## AgCl$_6$LaRb$_2$ (Fm$\bar{3}$m), (110)-plane biaxial strain: -0.75%
DFT (r2SCAN) results
atomic volume: 32.2 Å3/atom

## Co$_3$FePd (P$\bar{1}$), +1.5% [010] uniaxial strain
MACE-MPA-0 (machine-learned potential) results
atomic volume: 12.3 Å3/atom

## Cl$_8$F$_3$HLa$_4$ (Imm2), external pressure of 0.5 GPa
rVV10 results
atomic volume: 23.3 Å3/atom

## GeO$_8$Zr$_3$ (I$\bar{4}$2m), external pressure of 4.5 GPa
rigid-ion Morse (force field) results
atomic volume: 10.9 Å3/atom
observed: GeO8Zr3 (I-42m) at ambient pressure: volume 10.91 Å³/atom (diffraction)

## Ga$_3$N$_2$Y$_3$Zn$_2$ (R$\bar{3}$m)
DFT-PBEsol results
atomic volume: 18.7 Å3/atom

## Ag$_2$Bi$_2$NaRb$_3$ (Pm)
DFT (r2SCAN) results
atomic volume: 37.0 Å3/atom

## Cs$_3$I$_2$ORb (Immm), (001)-plane biaxial strain: +1%
PET-OMat-S (machine-learned potential) results
atomic volume: 48.2 Å3/atom

## BaO$_9$Pb$_2$Sc$_4$ (R$\bar{3}$m)
DFT (r2SCAN) results
atomic volume: 14.2 Å3/atom

## Al$_3$Cu$_4$ (I4/mmm)
MS-B86bl results
atomic volume: 12.9 Å3/atom

## InPd$_3$ (Fm$\bar{3}$m)
SCAN+rVV10 results
atomic volume: 15.8 Å3/atom

## As$_2$V$_3$ (P4/m)
SevenNet-l3i5 (machine-learned potential) results
atomic volume: 14.7 Å3/atom
observed: volume 14.78 Å³/atom (diffraction)

## CoNiSi$_2$W$_2$ (R$\bar{3}$m)
hybrid DFT (HSE06) results
atomic volume: 14.4 Å3/atom